Computed values

r2SCAN meta-GGA run on Cs2Ti2As2O (C2/m) finished: computed band gap = 0.00 eV
HSE06 hybrid DFT run on P4S6 (No. 11) finished: computed band gap = 2.87 eV
HSE06 hybrid DFT run on HfMgO3 (No. 161) finished: computed band gap = 6.93 eV
DD-r2SCANH run on B2CNaO5 (No. 1) finished: computed band gap = 9.00 eV
r2SCAN meta-GGA run on Cs15Fe2O3 (No. 150) finished: computed band gap = 0.00 eV
HSE06 hybrid DFT run on H6MgPt (No. 225) finished: computed band gap = 3.02 eV
r2SCAN meta-GGA run on Tl5Cd2F13 (I4/mmm) finished: computed band gap = 2.28 eV
HSE06 hybrid DFT run on CaO4S (No. 132) finished: computed band gap = 6.15 eV
r2SCAN meta-GGA run on ScB3C (Pbam) finished: computed band gap = 0.00 eV
r2SCAN meta-GGA run on Be2Ta2Ti (No. 127) finished: computed band gap = 0.00 eV
HSE06 hybrid DFT run on Li4O4Ti (No. 215) finished: computed band gap = 6.46 eV
r2SCAN+U+rVV10 run on Fe2H4O9Si2 (No. 1) finished: computed band gap = 2.79 eV
DFT (PBEsol) run on NiSi2Y (No. 63) finished: computed band gap = 0.00 eV
r2SCAN meta-GGA run on Pd2SnTh (No. 225), non-spin-polarized finished: computed band gap = 0.00 eV
HSE06 hybrid DFT run on Li4O5Se (No. 79) finished: computed band gap = 4.20 eV
DFT (PBE) run on B2La3N3Ni2 (No. 139) finished: computed band gap = 0.00 eV; vs lab value: band gap = 0 eV (a metal, no gap)